Computed values

Crystal & Space group & System & Functional & Remark & Result & experimental value \\
\hline
cubic GeSn & Fm-3m & - & CHGNet 0.3.0 (machine-learned potential) & - & bulk modulus 58 GPa & - \\
Pd6Ge2Si & P-6 & - & PBEsol & - & lattice constant a 6.609 Å; lattice constant c 3.451 Å; density 10.33 g/cm³; mean distance to the nearest neighbour 2.478 Å & - \\
orthorhombic SiGe & Pmma & - & r2SCAN & - & density 3.920 g/cm³; mean distance to the nearest neighbour 2.385 Å & - \\
tetragonal Ru2VTa & P4/mmm & under biaxial strain of -1.5% in the (001) plane & r2SCAN & - & density of states within about 0.2 eV of the Fermi level 0.766 states/eV per atom; mean Fermi velocity 4.197 10⁵ m/s; mean in-plane stress, positive in tension -5.853 GPa & - \\
tetragonal TiNbN2 & P4/mmm & - & PBEsol & - & volume 10.0 Å³ per atom & - \\
rhombohedral YSc6N7 & R-3m & - & PBE & - & volume 11.9 Å³ per atom & - \\
Cs4HgCdTe2 & R-3m & -2% biaxial strain in the (0001) plane & PBE & - & lattice constant a 6.330 Å; lattice constant c 31.99 Å; density 4.937 g/cm³; mean distance to the nearest neighbour 3.886 Å; shortest distance from Hg to its first shell of neighbours 3.885 Å; longest distance from Hg to its first shell of neighbours 3.989 Å & - \\
AgCrO2 & R3m & - & PBEsol & not the ground state & density 6.988 g/cm³; mean distance to the nearest neighbour 2.017 Å; lattice constant a 2.934 Å; lattice constant c 18.35 Å; mean distance from the O site to its first shell of neighbours 2.171 Å & AgCrO2 (R-3m): density 6850 kg/m³ \\
Ba2LaNbO6 & C2/m & +2% biaxial strain in the (100) plane & PBE & - & electron effective mass 0.87 electron masses & - \\
cubic InScNi2 & Fm-3m & - & PBE & - & density 7.414 g/cm³; mean distance to the nearest neighbour 2.722 Å; lattice constant a 6.285 Å; mean distance from the Sc site to its 8 nearest neighbours 2.722 Å & - \\
orthorhombic Al3PAs2 & Cmc21 & - & PBEsol+D3 & doubtful & electron effective mass 0.31 electron masses & - \\
calcite-type GaBO3 & - & -1% axial strain in the [1-100] direction & PBEsol & - & energy relative to the unstrained cell 1.008 meV/atom; uniaxial stress, positive in tension -3.474 GPa & - \\
LaNbO4 & Pmc21 & - & PBE & doubtful & hole mass (harmonic mean over directions) 2.227 m_e & - \\
cubic SnS2 & Pa-3 & - & r²SCAN+D3(BJ) & doubtful: it includes the strain energy of another functional's geometry & formation energy -0.36 eV per atom & SnS2 (P-3m1): formation enthalpy -167.4 kJ/mol (298 K) \\
IrPdGeSi & Pm & - & PBE & - & density of states within about 0.2 eV of the Fermi level 0.198 states/eV per atom & - \\
Zr2O3S & Pmm2 & +1% biaxial strain in the (001) plane & PET-OMat-S (machine-learned potential) & - & energy relative to the unstrained cell 2.162 meV/atom; mean in-plane stress, positive in tension 2.046 GPa & - \\
rhombohedral SnPbCl4 & R-3m & - & HSE06 & - & computed band gap 3.21 eV & - \\
B1 KF & - & - & PBE & - & density 2.430 g/cm³; mean distance to the nearest neighbour 2.708 Å; lattice constant a 5.415 Å; mean distance from the K site to its 6 nearest neighbours 2.708 Å & density 2.48 g/cm³ (NaCl type, 293 K), a = 5.35 Å (experimental value quoted from Bührer) \\
rhombohedral perovskite NiLaO3 & - & - & PBE & - & volume 11.5 Å³ per atom & volume 11.25 Å³/atom (diffraction) \\
monoclinic SnSi4C2Ge3 & Cm & under biaxial strain of -2% in the (001) plane & GFN1-xTB (tight binding) & - & density of states within about 0.2 eV of the Fermi level 0.073 states/eV per atom; energy relative to the unstrained cell 8.143 meV/atom; mean in-plane stress, positive in tension -3.519 GPa & - \\
orthorhombic ZrTiO4 & Cmmm & - & HSE06 & - & computed smallest direct gap 3.889 eV & ZrTiO4 (alloy, Pbcn): band gap 3.65 eV (diffuse reflectance at room temperature) \\
NaCu3O2 & R-3m & at 10 GPa & PBEsol+D3(BJ) & - & computed band gap 1.43 eV & - \\
Na2SiO3 & Cmc21 & +2% biaxial strain in the (010) plane, other dimensions held & PBEsol & doubtful & hole mass (harmonic mean over directions) 3.264 m_e & - \\
InAgCs2Cl6 double perovskite & Fm-3m & +1% axial strain in the [111] direction & HSE06@PBE & - & computed band gap 2.26 eV & - \\